LAK gives a carbon-on-phosphorus substitution in tetragonal Al3GaP2Sb2 (space group P-4m2, no. 115) (1/8 substitution) a calculated largest energy gap near the Fermi level of 0.935 eV and a calculated energy separation between the highest filled and lowest empty states of 0.000 eV.
revPBE+D3(BJ) gives the (0001) rhombohedral In2O3 surface (4.9 Å thick film) a CBM depth below vacuum of 4.08 eV. In experiments on In2O3 (Ia-3), the electron affinity is 4.5 eV.
PBEsol gives a slab model of the (110) surface of RhMg (thickness of about 11 Å, with substitution of the outermost Rh by Au) an average nearest-neighbor distance ⟨d_NN⟩ of 2.654 Å, a thickness d from the bottommost to the topmost atom of 9.055 Å and a minimum distance d_min from a substitution site to any atom in the rest of the slab of 2.679 Å.
PBEsol gives the (010) orthorhombic ordered Zr0.5Ti0.5Si surface (space group Pmc21, no. 26) (10.3 Å thick film) an average nearest-neighbor distance ⟨d_NN⟩ of 2.507 Å, a film thickness (nucleus to nucleus) of 9.261 Å and a minimum interatomic distance of 2.375 Å.
MACE-MPA-0 (machine-learned potential) gives monoclinic ScLaY2Si4O14 (space group C2, no. 5) a ΔH_f of -3.35 eV/atom.
PBEsol predicts that L12 ScPd3 (space group Pm-3m) has a lattice parameter a of 3.944 Å, a density ρ of 9.856 g/cm³, an average nearest-neighbor distance ⟨d_NN⟩ of 2.789 Å and a minimum interatomic distance of 2.789 Å. Experiment gives ScPd3 (Pm-3m) a = 3.982 Å (diffraction).
PBE gives the (100) surface of TiBrCl (space group P4/nmm) (4.6 Å film) a specific surface energy of 0.13 J m⁻².
PBE0@PBE predicts that a 2D sheet of GaAl2In3Se4Te2 has a VBM depth below vacuum of 6.45 eV.
PBEsol gives a neutral silicon antisite on the beryllium site in chalcopyrite BeSiAs2 (supercell size: 32 atoms) a calculated largest energy gap near the Fermi level of 0.803 eV and a calculated energy separation between the highest filled and lowest empty states of 0.000 eV.
PET-OMat-S (machine-learned potential) predicts that a germanium-on-silicon substitution (next to 1 Mo, 5 Si and 4 W) in orthorhombic ordered W0.75Mo0.25Si2 (space group Pmmm, no. 47) (1/16 substitution) has a ΔE_sub of 0.75 eV.
PBE gives the (001) surface of WGe2 (space group I4/mmm) (4.1 Å film) a near-Fermi-level density of states (DOS, window half-width ≈ 0.2 eV) of 1.203 states/eV per atom.
RPBE predicts that a gallium-on-titanium substitution in tausonite (TiSrO3) (1/8 substitution) (remark: doubtful: it includes the strain energy of another functional's geometry) has a ΔE_sub of 5.68 eV.
rev-vdW-DF2 gives trigonal MoTaSe3Te (space group P3m1, no. 156) (remark: doubtful) a near-Fermi-level density of states (DOS, window half-width ≈ 0.4 eV) of 0.446 states/eV per atom.
PBEsol predicts that Sr4ZrTiMn2O12 (space group I4/mmm) (remark: not the ground state; doubtful: it includes the strain energy of another functional's geometry) has an energy relative to the composition-weighted average of Sr2TiMnO6 and Sr2ZrMnO6 in their P4/mmm forms of -3.716 meV per atom.
r2SCAN predicts that the (110) surface of W3Ge2Si4 (space group C2/m) (7.6 Å film) has a near-Fermi-level density of states (DOS, window half-width ≈ 0.2 eV) of 0.429 states/eV per atom.
PET-OMAD-S+D3(BJ) (machine-learned potential) gives monoclinic Cd3Zn2Mg3S8 (space group Pm, no. 6) a compression modulus of 66 GPa.